Computed values

compound, symmetry, method, equilibrium volume at 300 K (r2SCAN + phonons) [Å^3/atom], experiment
Th2S3-type Ti2O3, -, "r²SCAN, at 300 K with vibrations", 9.10, Ti2O3 (R-3c): volume = 10.44 Å³/atom (diffraction)
monoclinic CrFe2As6, P2/m, "r²SCAN, at 300 K with vibrations", 16.22, -
rhombohedral AgSnSe2, R-3m, "r²SCAN+rVV10, at 300 K with vibrations", 23.06, -
monoclinic FeCoSi2, P2_1, "r²SCAN, at 300 K with vibrations", 10.81, -
B2 NiAl, Pm-3m, "r²SCAN, at 300 K with vibrations", 11.89, volume = 11.96 Å³/atom (diffraction)
orthorhombic Pd3Cu13, Amm2, "r²SCAN, at 300 K with vibrations", 12.34, -
triclinic Hf3SnO8, P1, "r²SCAN, at 300 K with vibrations", 11.75, -
orthorhombic Zr2Co2Ga, Immm, "r²SCAN, at 300 K with vibrations", 16.13, -